{"compound": "MnPd2Co", "space_group": "I4/mmm", "method": "HSE12", "magnetic moment [Bohr magnetons per atom]": 1.78}
{"compound": "pyrochlore Y2Zr2O7", "system": "+1.2% axial strain in the [001] direction", "method": "DFT-PBEsol", "total energy per atom referenced to zero strain [meV per atom]": 1.460, "σ_uniaxial (tensile > 0) [GPa]": 3.091}
{"compound": "TiN", "space_group": "P63/mmc", "system": "at 1.5 GPa", "method": "SCAN", "computed electronic band gap [eV]": 0.00, "lab value": "TiN (phase not stated) at ambient pressure: band gap = 0 eV (metallic, no gap)"}
{"compound": "Si3GeC4", "space_group": "Amm2", "system": "at 3 GPa", "method": "r2SCAN0", "atomic volume [A^3/atom]": 10.9}
{"compound": "K2NiF4-type Sr2SnO4", "space_group": "I4/mmm", "method": "DFT-r2SCAN", "atomic volume [A^3/atom]": 14.9}
{"compound": "Ca4AsSe2Cl", "space_group": "I4/mmm", "method": "DFT-PBEsol", "remark": "doubtful", "hole eff. mass (directional harmonic avg.) [mₑ]": 0.509}
{"compound": "BaSc2HfO6", "space_group": "P4/mmm", "method": "DFT-PBEsol", "atomic volume [A^3/atom]": 12.7}
{"compound": "MnCo5Zn6", "space_group": "Cmmm", "method": "PET-OMat-S (machine-learned potential)", "remark": "without LO-TO splitting", "highest phonon wavenumber at q = 0 (without LO–TO splitting) [cm^-1]": 282}
{"compound": "C6N6O3", "space_group": "P21", "method": "HISS", "remark": "doubtful", "hole eff. mass (directional harmonic avg.) [mₑ]": 4.714}
{"compound": "Ta2MoPd9", "space_group": "P4/mmm", "system": "biaxially strained by +3.6% in the (001) plane", "method": "MVS", "magnetic moment [Bohr magnetons per atom]": 0.35}
{"compound": "LiNaAl2Se4", "space_group": "Pmm2", "method": "DFT-HSE06", "energy relative to the ordered I-42m structure [meV per atom]": -1.686}
{"compound": "MgCdHg2Se4", "space_group": "P4mm", "method": "DFT-HSE06", "remark": "doubtful: it includes the strain energy of another functional's geometry", "enthalpy of formation [eV/atom]": -0.52}
{"compound": "CF-type CaAl2O4", "system": "at 16 GPa", "method": "EV93", "hole eff. mass (directional harmonic avg.) [mₑ]": 1.422}
{"compound": "MgPb3Se4", "space_group": "P-43m", "method": "DFT-PBEsol", "remark": "doubtful", "CBM effective mass [mₑ]": 0.54}
{"compound": "Ag4CoAl5", "space_group": "P4/mmm", "method": "MACE-MPA-0 (machine-learned potential)", "elastic stiffness c44 [GPa]": 15.73, "Hill-averaged Poisson ratio": 0.382, "polycrystalline P-wave velocity [km s⁻¹]": 4.323, "transverse elastic wave velocity in the polycrystal [km s⁻¹]": 1.892, "θ_D from the mean sound velocity [K]": 254.8}
{"compound": "CdSiN2", "space_group": "I-42d", "system": "biaxially strained by -1.2% in the (001) plane", "method": "GLLB-SC", "hole eff. mass (directional harmonic avg.) [mₑ]": 1.106}
{"compound": "Ga4AlBN6", "space_group": "R3", "method": "DFT (LDA)", "computed electronic band gap [eV]": 2.86}
{"compound": "IrPt4Ag3", "space_group": "P3m1", "method": "DFT-r2SCAN", "average DOS within approximately ±0.2 eV of the Fermi level [states/eV per atom]": 0.974, "electron spin polarization in an energy window around E_F [%]": -0.62}
{"compound": "Mn3PtNi2", "space_group": "Pmma", "method": "PBEsol+DMFT", "maximum long-time d-shell magnetic moment in the paramagnetic phase [Bohr magnetons]": 3.728, "instantaneous d-shell moment (maximum over sites) [Bohr magnetons]": 3.855}
{"compound": "CsAgGeF6", "space_group": "P312", "method": "PBEsol+D3", "Voigt–Reuss–Hill shear modulus [GPa]": 8.81, "Young's modulus (Voigt–Reuss–Hill average) [GPa]": 24.02, "elastic stiffness c11 [GPa]": 61.31, "elastic stiffness c12 [GPa]": 46.23, "elastic stiffness c13 [GPa]": 25.36}
{"compound": "PdGa5", "space_group": "I4/mcm", "system": "strained +2.25% in shear between [110] and [001]", "method": "vdW-DF-cx", "computed electronic band gap [eV]": 0.00, "lab value": "unstrained PdGa5 (I4/mcm): band gap = 0 eV (a metal, no gap)"}
{"compound": "LuF3", "space_group": "P63/m", "system": "on the lattice of NpF3", "method": "DFT-PBEsol", "elastic stiffness c33 [GPa]": 41.32, "elastic stiffness c44 [GPa]": 8.66, "Hill-averaged Poisson ratio": 0.309, "polycrystalline P-wave velocity [km s⁻¹]": 2.867, "transverse elastic wave velocity in the polycrystal [km s⁻¹]": 1.507, "θ_D from the mean sound velocity [K]": 201.2}
{"compound": "Sc2ZrNiCu2Ga3", "space_group": "Ima2", "method": "DFT-PBEsol", "enthalpy of formation [eV/atom]": -0.58}
{"compound": "SnPtO4", "space_group": "Cmmm", "method": "DFT-HSE06", "CBM effective mass [mₑ]": 0.29}
{"compound": "D022 VPd3", "method": "mBEEF", "average DOS within approximately ±0.2 eV of the Fermi level [states/eV per atom]": 0.876, "avg. Fermi velocity v_F [10⁵ m/s]": 3.374, "electron spin polarization in an energy window around E_F [%]": 31.32, "largest local spin magnetic moment μ_spin [Bohr magnetons]": 1.848}
{"compound": "Ga2Al4P3As3", "space_group": "Pm", "system": "biaxially strained by -1% in the (001) plane", "method": "DFT-r2SCAN", "CBM effective mass [mₑ]": 0.34}
{"compound": "Fe3Ni", "space_group": "Immm", "system": "at 2 GPa", "method": "DFT-PBEsol", "remark": "doubtful", "average DOS within approximately ±0.2 eV of the Fermi level [states/eV per atom]": 1.002}
{"compound": "Na2GeSSe2", "space_group": "Cmc21", "system": "lattice fixed to that of Ag2GeSSe2", "method": "DFT-r2SCAN", "mean NN distance [Å]": 2.372, "⟨d⟩ from the Na site to its 4 NNs [Å]": 2.669}
{"compound": "CrMoRu6", "space_group": "P-6m2", "system": "+3% axial strain in the [11-20] direction", "method": "DFT (LDA)", "computed electronic band gap [eV]": 0.00}
{"compound": "MgTl2CdF6", "space_group": "P4/mmm", "method": "DFT (LDA)", "remark": "doubtful: it includes the strain energy of another functional's geometry", "enthalpy of formation [eV/atom]": -2.53}
{"compound": "Hf2Si", "space_group": "I4/mcm", "method": "BEEF-vdW", "bulk modulus B [GPa]": 146}
{"compound": "wolframite-type InTaO4", "method": "mBJ", "hole eff. mass (directional harmonic avg.) [mₑ]": 2.411}